- PbCdO2 (P4mm, #99): vdW-DF-C09 cell volume per atom 17 Å³ per atom
- rock-salt BaO, pressurized to 2 GPa: DFT (LDA) electron effective mass 0.46 m_e [experimental value: BaO (phase not stated) at ambient pressure: electron mass 0.86 m_e (500 to 700 K, polaron, Hall mobility)]
- Sn3GeSi2N8 (Pm, #6), -1% uniaxial strain parallel to [001]: HSE06@PBE calculated bandgap 2.3 eV
- MoSSe (P-3m1), -4.5% biaxial strain in the (0001) plane, other dimensions held: MACE-MPA-0+D3(BJ) (machine-learned potential) lowest zone-center optical phonon frequency (negative if imaginary) 29.78 cm^-1
- Sc4InN5 (R-3m), -3% biaxial strain in the (0001) plane: DFT-PBE (remark: doubtful: the gap is so narrow that the bands may be inverted) electron effective mass 0.35 m_e
- WS2 (P6_3/mmc, #194), ε_biax = +3.6% in the (0001) plane: DFT-r2SCAN calculated minimum direct band gap 1.497 eV [experimental value: unstrained WS2 (P63/mmc): smallest direct gap 2.0 eV (300 K, A exciton transition energy, exciton binding not added)]
- MnFe (P-6m2): DFT-r2SCAN cell volume per atom 10 Å³ per atom
- In4GaAlSb6 (Pm): DFT-r2SCAN formation energy -0.2 eV per atom
- Bi2Sb2Se3STe2 (Cm, #8): r²SCAN+rVV10 (remark: doubtful: it includes the strain energy of another functional's geometry) formation energy -0.3 eV per atom
- Y2RuLi (Fm-3m, #225): DFT-PBEsol near-Fermi-level density of states (DOS, window half-width ≈ 0.2 eV) 0.635 states/eV per atom, average band velocity magnitude at EF 4.514 10⁵ m/s, direction-averaged Drude plasma frequency 4.407 eV, ρ0λ averaged over transport directions 12.38 10⁻¹⁶ Ω m²
- ordered MnSe0.5Te0.5 (P-6m2, #187): DFT-r2SCAN largest atomic spin magnetic moment 4.150 μ_B
- α-Zn3P2 (P4_2/nmc, #137): DFT-PBE cell volume per atom 19 Å³ per atom [experimental value: volume 18.59 Å³/atom (diffraction)]
- B3N2P (Amm2, #38): PBE+D3(BJ)+SOC electron effective mass 0.24 m_e
- AlGa5As6 (P3m1, #156): DFT-PBEsol electron effective mass 0.04 m_e
- BaCdF4 (P4/mmm): DFT-PBE (remark: doubtful) hole effective mass (harmonic mean over directions) 2.957 m_e
- BiHgO2 (P4mm, #99): DFT-PBE cell volume per atom 20 Å³ per atom
- ZrHf3C3Sn (P3m1, #156), pressurized to 6 GPa: DFT-PBEsol cell parameter a 3.649 Å, length of lattice vector c 11.36 Å, density 9.909 g/cm3, ⟨dNN⟩ 2.230 Å
- PtPb3Se3Te (P4/mmm): PET-MAD-S 1.6 (machine-learned potential) polycrystalline shear modulus in the Voigt-Reuss-Hill approximation 26.02 GPa, Young's modulus (Voigt–Reuss–Hill average) 66.99 GPa, elastic constant C11 121.6 GPa, elastic constant C12 14.53 GPa, elastic constant C13 13.62 GPa, elastic constant C33 147.7 GPa
- Sr2TiNbO6 (P4/mmm), +1.6% uniaxial strain along [001]: DFT-PBEsol calculated bandgap 0.0 eV
- ordered PbS0.75Se0.25 (Imma, #74): SevenNet-0 (machine-learned potential) maximum zone-centre vibrational frequency of the computational cell 193.9 cm^-1, ΔE relative to the P4/mmm configuration -0.438 meV/atom
- TiZrHf2O8 (P-4m2, #115): DFT-PBE cell parameter a 3.556 Å, length of lattice vector c 10.48 Å, density 7.820 g/cm3, ⟨dNN⟩ 2.028 Å, minimum distance from Zr to its nearest neighbors 2.052 Å, distance from zirconium to the furthest atom in its first coordination sphere 2.052 Å
- Bi4MoFeCa2 (P-4m2, #115), pressurized to 6 GPa: DFT-PBE cell volume per atom 24 Å³ per atom
- B4N3As (P-6m2): r²SCAN+D3(BJ) cell volume per atom 11 Å³ per atom
- Zn4S3Te (P3m1): PBEsol+D3 calculated minimum direct band gap 0.408 eV